DFT results

formula; space group; method; V/N [Å³ per atom]; measured
ordered Ba0.5Ca0.5NiSi; No. 99; PBEsol; 21.9; -
MoBi2O6; No. 121; rMS-RPBEl; 16.1; MoBi2O6 (Pca21): volume = 13.59 Å³/atom (diffraction)
CrScO4; No. 63; PBEsol; 12.8; -
Ta2TiO6; Cm; PBEsol; 11.3; -